DFT results

Rb₂CuPS₄ (Fddd) was studied in r2SCAN+rVV10, where its hole effective mass along [100] equals 1.4 mₑ, its c-axis hole effective mass equals 1.8 mₑ and its m*_h,b equals 6.0 mₑ. Within r2SCAN+rVV10, MgIn₂Se₂S₂ (R3̄m) is found to have a mean net atomic charge of Mg from Bader analysis of 1.71 e, a mean net atomic charge of In from Bader analysis of 1.18 e, a mean net atomic charge of Se from Bader analysis of -0.77 e and a mean net atomic charge of S from Bader analysis of -1.26 e. V₂NiRh (P4/mmm) was studied in r²SCAN, where its colour parameter L* equals 85, its a* equals 0.00, its colour coordinate b* equals 3 and its chroma (C*_ab) equals 3. Within r²SCAN, Sr₂ZnGe₂Si (P6₃/mmc) is found to have a solar absorptance α_s (opaque) of 54 %, a VLT (10 nm film) of 23 %, a spectral width of the hyperbolic regime of 0.00 eV and an average interband ε₂ between 800 and 2500 nm of 7.8. CaLaCu (Cmcm) was studied in r²SCAN, where its ε′(633 nm) equals -7.5 and its absorptive part ε_2 of the complex permittivity for 633 nm light equals 9.1. Within r²SCAN, BaMg₂Ga₂ (I4/mmm) is found to have a mean net atomic charge of Ba from Bader analysis of 1.17 e, a mean net atomic charge of Mg from Bader analysis of 1.32 e and a mean net atomic charge of Ga from Bader analysis of -1.90 e. LaMg₂Sn (P4/mmm) was studied in r²SCAN, where its imaginary part of the interband dielectric function at 3 eV equals 10 and its imaginary part of the interband dielectric function at 5 eV equals 8.2. Within r2SCAN+U shifted to the HSE06 gap, CaCo3(CO3)4 (P1) is found to have a direct absorption onset at α = 1 μm⁻¹ of 4.83 eV, a computed offset of the absorption onset above the band gap of 0.06 eV, a direct absorption onset at α = 10 μm⁻¹ of 5.99 eV, an α_direct at λ = 589 nm of 0.00 per μm and an ideal solar conversion efficiency of a 0.5 micron thick PV cell without phonon-assisted absorption of 0.0 %. Within r2SCAN+U, ZnFe₃O(PO₄)₃ (P2₁/m) is found to have an E above hull of 40 meV/atom and a density of 3.83 g/cm^3. Pd2CuAu3 (Cmmm) was studied in r²SCAN, where its Drude plasma frequency equals 6.05 eV, its square root of the mean-square Fermi velocity equals 7.50 ×10⁵ m/s, its product of electrical resistivity ρ and carrier mean free path λ equals 11.0 ×10⁻¹⁶ Ω m², its min. plasma freq. equals 5.48 eV, its highest plasma frequency ω_p in any direction equals 6.41 eV and its resistivity × MFP along the best axis equals 10.0 ×10⁻¹⁶ Ω m². Ag15InGa4 (P4/mmm) was studied in r²SCAN, where its N_4d(E_F) of Ag in states/(eV·Ag atom) equals 0.052, its N_5s(E_F) of In in states/(eV·In atom) equals 0.11, its N_5p(E_F) of In in states/(eV·In atom) equals 0.52, its N_4s(E_F) of Ga in states/(eV·Ga atom) equals 0.11 and its N_4p(E_F) of Ga in states/(eV·Ga atom) equals 0.60. Within r²SCAN, LaMgIn₄O₈ (R3m) is found to have an imaginary part of the interband dielectric function at 0.5 eV of 0.00, an imaginary part of the interband dielectric function at 0.75 eV of 0.00, an imaginary part of the interband dielectric function at 1 eV of 0.28, an imaginary part of the interband dielectric function at 1.25 eV of 2.3, an imaginary part of the interband dielectric function at 1.5 eV of 3.2 and an imaginary part of the interband dielectric function at 2 eV of 0.76. Within r²SCAN, PbPuV₂O₈ (C2/m) is found to have an atomic volume of 16.3 Å³/atom. FeRuPtGa (F4̄3m) was studied in r²SCAN, where its n(Ga 4s) per atom summed over filled states equals 1.2, its occupied Ga 4s band centre relative to E_F equals -8.19 eV, its n(Ga 4p) per atom summed over filled states equals 2.4 and its occupied Ga 4p band centre relative to E_F equals -4.81 eV. Hf₄GaP (P4/mcc) was studied in r²SCAN, where its n(Hf 5d) per atom summed over filled states equals 3.1, its occupied Hf 5d band centre relative to E_F equals -1.69 eV, its n(Ga 4s) per atom summed over filled states equals 1.0, its occupied Ga 4s band centre relative to E_F equals -6.79 eV, its n(Ga 4p) per atom summed over filled states equals 2.5 and its occupied Ga 4p band centre relative to E_F equals -2.59 eV. Within r²SCAN, ZrCuAg (P6̄m2) is found to have a colour parameter L* of 83, an a* of 1, a colour coordinate b* of 2 and a chroma (C*_ab) of 2. EuH₂ (Pnma) was studied in r²SCAN, where its n(Eu 5d) per atom summed over filled states equals 1.4, its centre of gravity of the occupied Eu 5d states with respect to the top of the valence band equals -4.03 eV, its n(Eu 4f) per atom summed over filled states equals 6.9, its centre of gravity of the occupied Eu 4f states with respect to the top of the valence band equals -0.20 eV, its n(H 1s) per atom summed over filled states equals 1.1 and its centre of gravity of the occupied H 1s states with respect to the top of the valence band equals -4.18 eV. In the lab, LuAlB4 (Cmmm) shows a volume of 9.88 Å³/atom (298 K, diffraction). LuAlB4 (Cmmm) was studied in r²SCAN, where its atomic volume equals 9.8 Å³/atom. Within r2SCAN+rVV10, C₂H₈NNaO₆P₂ (P1̄) is found to have a G of 14.4 GPa, a modulus of elasticity in tension of 37.2 GPa, a Poisson ratio (ν) of 0.29, a density of 2.04 g/cm^3, a bulk modulus −V(∂P/∂V) of 25.4 GPa and a universal elastic anisotropy index of 2.3. CaHf2TeO8 (Cmmm) was studied in r²SCAN, where its mean net atomic charge of Ca from Bader analysis equals 1.61 e, its mean net atomic charge of Hf from Bader analysis equals 2.73 e, its mean net atomic charge of Te from Bader analysis equals 3.51 e and its mean net atomic charge of O from Bader analysis equals -1.32 e. Within r²SCAN, Ca₃Y₃Sn₄ (Amm2) is found to have a free-carrier plasma energy without interband screening of 1.58 eV, a minimum principal-axis bare plasma energy ħω_p,min of 1.52 eV, a lowest bulk plasmon energy of 12.86 eV, a solar absorptance α_s (opaque) of 53 %, a VLT (10 nm film) of 27 % and a spectral width of the hyperbolic regime of 0.00 eV. GdAt2Br (C2/m) was studied in r2SCAN+rVV10, where its atomic volume equals 43.5 Å³/atom. Within r²SCAN, NiCu₂Au (P4/mmm) is found to have a σ_abs/V for a small spherical nanoparticle in water at λ = 400–700 nm of 20 μm²/μm³ and a σ_abs/V for a small spherical nanoparticle in water at λ = 700–1350 nm of 4.2 μm²/μm³. Sc₆Pd₅Bi (Immm) was studied in r²SCAN, where its mean net atomic charge of Sc from Bader analysis equals 1.57 e, its mean net atomic charge of Pd from Bader analysis equals -1.63 e and its mean net atomic charge of Bi from Bader analysis equals -1.28 e.